Simulation summary

Lu₄CGa₂ in I4/mmm, tetragonal / LDA / mean density of states in a window of roughly ±0.2 eV centred on EF: 0.281 states/eV per atom
NaBiS2 in Cmmm / PET-MAD-S 1.6+D3(BJ) (machine-learned potential) / cell volume per atom: 23.3 Å³ per atom
PuGa in Pm3̄m, cubic / WC / magnetic moment: 2.78 μ_B/atom
AgF2 in Cmce, +0.5% biaxial strain in the (010) plane / HSE06+D3(BJ) / cell volume per atom: 14.6 Å³ per atom; vs observed: unstrained AgF2 (Pbca): volume 13.80 Å³/atom (diffraction)
RhMnNi₂Se₈ in C2/m, monoclinic, external pressure of 4 GPa / PBEsol (remark: not the ground state) / magnetic moment: 0.22 μ_B/atom
Ag3P11 in Cm, -4.5% biaxial strain in the (001) plane / WC / theoretical Eg (direct): 0.960 eV
Fe₆Co₂Pt₃Ni in Amm2, orthorhombic, +1.5% biaxial strain parallel to (100) / PBEsol (remark: doubtful) / energy relative to the unstrained structure: 2.787 meV/atom
Ga₄AlBP₆ in P3m1, trigonal / HSE06 / theoretical Eg (direct): 1.503 eV / hole effective mass (harmonic mean over directions): 0.261 mₑ
ordered Si₀.₅Sn₀.₅ in P3̄m1, trigonal, -2% strain applied along the [112̄0] axis / HSE06 / mean lateral strain ε_lat: 0.409 %
L10 MnNi in P4/mmm, tetragonal / rSCAN / mean density of states in a window of roughly ±0.4 eV centred on EF: 0.643 states/eV per atom / maximum local spin moment: 3.717 Bohr magnetons
Sn₂Si₁₁C in Imm2, orthorhombic / PET-OMat-S (machine-learned potential) / formation enthalpy: 0.23 eV/atom
NiCuIn₂Bi₄ in P3m1, trigonal / r2SCAN / cell volume per atom: 25.7 Å³ per atom
dipotassium monoxide (K₂O) in P4₂/mnm, tetragonal / SevenNet-l3i5 (machine-learned potential) / frequency of the lowest Γ-point optical mode (negative values denote imaginary frequencies): -41.78 cm^-1
silicon(IV) selenide (SiSe₂) in P2₁/c, monoclinic / SevenNet-0+D3(BJ) (machine-learned potential) / cell volume per atom: 26.3 Å³ per atom; vs observed: SiSe2 (Ibam): volume 28.25 Å³/atom (diffraction)
monoclinic hafnium(IV) oxide / rSCAN / theoretical bandgap energy: 4.62 eV; vs observed: band gap 6.0 eV (monoclinic, approximate)
Hf₆PtAl₂ in P6̄2m, hexagonal / WC / mean density of states in a window of roughly ±0.2 eV centred on EF: 0.878 states/eV per atom